Calculated properties

Within PET-OMat-S (machine-learned potential), ZnCdTe2 (space group P-4m2) (-3% axial strain in the [110] direction) is found to have a volume of 33 Å^3/atom. Within PET-OMat-S (machine-learned potential), B2 MgY is found to have a volume of 27 Å^3/atom. Measurements on it find a volume of 27.20 Å³/atom (diffraction). Co3Pd (space group P-6m2) was studied in SevenNet-0 (machine-learned potential), where its volume equals 12 Å^3/atom. Within PET-OMAD-S (machine-learned potential), Ag6InSn (space group P-6m2) is found to have a volume of 18 Å^3/atom. zircon-type ytterbium arsenate was studied in HSE06, where its volume equals 13 Å^3/atom. In experiments on it, the volume is 12.64 Å³/atom (293 K, diffraction). Fr2AsOF5 (space group I4mm) (under 4.5 GPa) was studied in r²SCAN, where its volume equals 19 Å^3/atom. Within PBEsol, MoNi5Al4 (space group P4/mmm) is found to have a volume of 12 Å^3/atom. Within PET-OMat-S (machine-learned potential), Ta5Mn4Ir (space group P4/mmm) is found to have a volume of 15 Å^3/atom. Within r²SCAN+D3(BJ), C24H12B2N4S4 (space group P-1) (under 2 GPa) is found to have a volume of 11 Å^3/atom. When C24H12B2N4S4 (P-1) at ambient pressure is measured, the volume is 12.53 Å³/atom (173 K, diffraction). Within PBEsol, TaMoRuCo4Rh (space group Amm2) is found to have a volume of 12 Å^3/atom. Within r²SCAN, BaCu2TiS4 (space group I222) (under 1.5 GPa) is found to have a volume of 22 Å^3/atom. Within PBEsol, Mo5Ni4 (space group I4/mmm) is found to have a volume of 13 Å^3/atom. Cu5Sn (space group Cmmm) was studied in MACE-MPA-0 (machine-learned potential), where its volume equals 14 Å^3/atom. Within vdW-DF3-opt1, C7H4Br2O (space group P2_1) is found to have a volume of 13 Å^3/atom. Within r²SCAN, GaIn4As2Sb3 (space group I-4m2) (+3% uniaxial strain along [100]) is found to have a volume of 32 Å^3/atom. Ti7GaN2 (space group Fm-3m) was studied in rMS-RPBEl, where its volume equals 14 Å^3/atom. In2GaAs3 (space group I4/mmm) was studied in PBEsol, where its volume equals 21 Å^3/atom. Within PBEsol, Ca2RhPt3 (space group R-3m) is found to have a volume of 18 Å^3/atom. Within PBEsol, NaBaVF6 (space group P312) (-1% biaxial strain parallel to (0001)) is found to have a volume of 16 Å^3/atom. Within PET-MAD-S 1.6 (machine-learned potential), cobalt monoboride (CoB) (space group Pnma) is found to have a volume of 8 Å^3/atom. When it is measured, the volume is 7.86 Å³/atom (diffraction). cubic calcium metasilicate perovskite was studied in r²SCAN, where its volume equals 9 Å^3/atom. In the lab, CaSiO3 (P-1) shows a volume of 13.23 Å³/atom (diffraction). Nb6C5N (space group P-31m) (-1% biaxial strain in the (0001) plane) was studied in PBEsol, where its volume equals 11 Å^3/atom. Within PET-OMAD-S (machine-learned potential), ZnSiSb2 (space group Pna2_1) is found to have a volume of 27 Å^3/atom. Within SevenNet-0 (machine-learned potential), TiTaNiGa5 (space group P4/mmm) is found to have a volume of 16 Å^3/atom. Within PBEsol, BaVAsO6 (space group P312) is found to have a volume of 14 Å^3/atom. C18H4I4N4S4 (space group P-1) was studied in rVV10, where its volume equals 16 Å^3/atom. Within PBEsol, SnPbCd6Se6Te2 (space group Pm) is found to have a volume of 25 Å^3/atom. CuC6F5 (space group Cmcm) was studied in rev-vdW-DF2, where its volume equals 12 Å^3/atom. Within PBEsol, CaLa2IrO6 (space group R-3) is found to have a volume of 13 Å^3/atom. LiGaC4N4 (space group P-43m) was studied in AM05, where its volume equals 21 Å^3/atom. Pd3Al (space group P6_3/mmc) was studied in HSE06, where its volume equals 15 Å^3/atom. Within MS-B86bl, lithium aluminate (LiAlO2) (space group P6_3/mmc) is found to have a volume of 10 Å^3/atom. When LiAlO2 (P41212) is measured, the volume is 10.52 Å³/atom (diffraction).